Computed values

formula, symmetry, experiment, functional, result
In₂Cd₃SiO₈, "Cm, monoclinic", -, PBE, electron effective mass m* 0.17 m0
VTaO₅, "Pmc2₁, orthorhombic", VTaO5 (Pnma): volume 16.19 Å³/atom (diffraction), PBEsol+U, atomic volume 15.7 Å³/atom